compound	symmetry	system	measured	theory	result
Ni₂AuCu₈	-	slab model of the (001) surface, roughly 11 angstroms thick, using the ordered phase's crystallographic axes, outermost copper atoms replaced by platinum	-	GGA-PBEsol	density of states within about 0.2 eV of the Fermi level 0.647 states/eV per atom
Ta₂BSe₂	R3̄m, #166	2D sheet, 1-layer	-	r²SCAN	density of states within about 0.2 eV of the Fermi level 0.310 states/eV per atom
EuIrSn2	Cmcm	(001) surface, 7.5 Å film	-	r²SCAN	density of states within about 0.2 eV of the Fermi level 0.840 states/eV per atom; spin polarisation near the Fermi level 38.91 %; largest spin moment on one atom 6.851 μB
BaMgAuZn	R3m	-	-	rev-vdW-DF2	density of states within about 0.2 eV of the Fermi level 0.523 states/eV per atom; mean Fermi velocity 6.030 10⁵ m/s
FeIr₂Pt	I4̄m2, #119	-	-	BLYP	density of states within about 0.2 eV of the Fermi level 0.993 states/eV per atom; mean Fermi velocity 3.168 10⁵ m/s; spin polarisation near the Fermi level -14.96 %; largest spin moment on one atom 2.858 μB
ordered InP₀.₅Sb₀.₅(0 1 0) surface	P2₁/m, #11	d_slab = 5.5 Å	-	WC	density of states within about 0.2 eV of the Fermi level 0.547 states/eV per atom
Sr₂Ir₂CuSi₃(0 1 0) surface	Amm2, #38	d_slab = 10.5 Å	-	BEEF-vdW	density of states within about 0.2 eV of the Fermi level 0.588 states/eV per atom
TbZrSb	I4/mmm, #139	-	ordered moment 5.6 μB (powder, for Tb, 2 K, neutron diffraction)	HSE06	density of states within about 0.2 eV of the Fermi level 0.546 states/eV per atom; spin polarisation near the Fermi level -16.23 %; largest spin moment on one atom 6.240 μB
RuPdAs	F-43m	(110) surface, 6.1 Å film	-	GAM	density of states within about 0.2 eV of the Fermi level 0.984 states/eV per atom
Ag₃SeF₂(0 1 0) surface	Immm, #71	d_slab = 10.3 Å	-	r²SCAN	density of states within about 0.2 eV of the Fermi level 0.243 states/eV per atom
HfCoAs(0 1 0) surface	Pnma, #62	d_slab = 9.4 Å	-	r²SCAN	density of states within about 0.2 eV of the Fermi level 0.662 states/eV per atom
Pt₃Au₂	-	slab model of the (0001) surface, roughly 12 Å in thickness, a {111} face of the cubic parent, outermost platinum substituted with palladium	-	HSEsol	density of states within about 0.2 eV of the Fermi level 0.424 states/eV per atom
TiHf₂NbO₈(0 1 0) surface	Cmmm, #65	d_slab = 10.2 Å	-	optB88-vdW	density of states within about 0.2 eV of the Fermi level 0.278 states/eV per atom; spin polarisation near the Fermi level 40.73 %; largest spin moment on one atom 0.570 μB
SrCaAg(0 1 0) surface	C2/m, #12	d_slab = 8.7 Å	-	r²SCAN	density of states within about 0.2 eV of the Fermi level 0.800 states/eV per atom
Mg₃Zn₂In	P4/mmm, #123	-	-	r²SCAN+SOC	density of states within about 0.2 eV of the Fermi level 0.320 states/eV per atom
Zr2RuZn	P4/mmm	(110) surface, 11.5 Å film	-	TASK	density of states within about 0.2 eV of the Fermi level 0.482 states/eV per atom